DFT results

Compound	Symmetry	System	Functional	Result	measured
Pd3Al	Pm-3m	-	EAM (force field)	softest optical mode frequency at q = 0 (negative if unstable) 116.8 cm-1	-
ZnMgO₂	R3̄m, #166	[11̄00] axis strained uniaxially by +2%	HSE06@PBE	theoretical direct band gap 4.718 eV	ZnMgO2 (alloy, P63mc): band gap = 4.5 eV (film)
MnMgSe₂	P4̄m2, #115	-	PBE	CBM effective mass 1.52 m_e	-
MoS₂	-	sheet, strained +0.8% along both in-plane axes	PBEsol	strain energy per atom 1.683 meV per atom; avg. in-plane σ2D (tension > 0) 1.346 N/m	-